According to MACE-MPA-0 (machine-learned potential), the indium gallium antimonide InGa4Sb5 (I-4) has a V/N of 31.0 Å^3/atom.
According to DFT (PBEsol), the tungsten rhenium oxide WReO6 (P4/mmm) has a V/N of 13.6 Å^3/atom.
At the vdW-DF-cx level, the ruthenium iridium silicide RuIrSi4 (R-3m) (remark: doubtful: it relaxed to a cell whose proportions differ from the given one's by over 8%) shows a V/N of 15.2 Å^3/atom.
At the DFT (PBEsol) level, SbNbO4 (Pnna) shows a V/N of 13.6 Å^3/atom. In experiments on SbNbO4 (Pna21), the volume is 13.47 Å³/atom (diffraction).
At the RPBE level, the tin silicide SnSi3 (R3m) (uniaxial strain ∥ [0001]: +1.5%) shows a V/N of 25.0 Å^3/atom.
According to DFT (PBE), Mo4Co3Ni5Sn4 intermetallic (P-43m) has a V/N of 14.3 Å^3/atom.
At the r2SCAN meta-GGA level, MoAl5 (P6322) shows a V/N of 15.1 Å^3/atom. In the lab, it shows a volume of 15.43 Å³/atom (diffraction).
According to DFT (PBEsol), Si8CGe7 (Amm2) (-1% uniaxial strain along [100]) has a V/N of 19.6 Å^3/atom.
According to vdW-DF-cx, delta-TaN has a V/N of 10.6 Å^3/atom. Experiment gives TaN (P6/mmm) a volume of 11.31 Å³/atom (diffraction).
At the DFT (PBEsol) level, SnGe3 (P-4m2) (+2% uniaxial strain along [110]) shows a V/N of 25.8 Å^3/atom.
According to MACE-MPA-0 (machine-learned potential), L10 MnGa (P4/mmm) has a V/N of 13.8 Å^3/atom.
According to GFN1-xTB (tight binding), Al4P2AsSb (R3m) has a V/N of 22.2 Å^3/atom.
According to DFT (PBEsol), Ba2LaTaO6 (C2/m) (+1% biaxial strain in the (001) plane) has a V/N of 16.1 Å^3/atom.
At the DFT (PBE) level, rock-salt LaTe (Fm-3m) shows a V/N of 34.1 Å^3/atom. As measured, it has a volume of 33.22 Å³/atom (diffraction).
At the MACE-MPA-0 (machine-learned potential) level, Sn5S2Se3 (C2/m) shows a V/N of 26.7 Å^3/atom.
At the r²SCAN+rVV10 level, HfPtS2Se2 (Pm) shows a V/N of 22.0 Å^3/atom.
According to CHGNet 0.3.0 (machine-learned potential), barium monoferrite (BaFe2S4) (uniaxial strain ∥ [100]: -1%) has a V/N of 21.0 Å^3/atom.
According to DFT (PBE), the indium aluminum arsenide In3AlAs4 (Cm) (uniaxial strain ∥ [100]: -2%) has a V/N of 27.5 Å^3/atom.
At the r²SCAN+D3(BJ) level, the potassium sodium chloride K2NaCl3 (P-3m1) ((0001) plane strained biaxially by -2.4%) shows a V/N of 26.3 Å^3/atom.
At the PET-OMAD-S (machine-learned potential) level, Ga2PSb (P3m1) shows a V/N of 24.1 Å^3/atom.
At the rev-vdW-DF2 level, Cr2SSe (P4mm) shows a V/N of 17.5 Å^3/atom.
According to DFT (PBEsol), the copper zinc hafnium sulfide Cu2ZnHfS4 (I-4) has a V/N of 19.2 Å^3/atom.
According to PET-OMat-S+D3(BJ) (machine-learned potential), KCuH3 (I4/mcm) has a V/N of 11.1 Å^3/atom.
According to MS2, wurtzite CdSe (P63mc) has a V/N of 28.7 Å^3/atom. When it is measured, the volume is 28.05 Å³/atom (diffraction).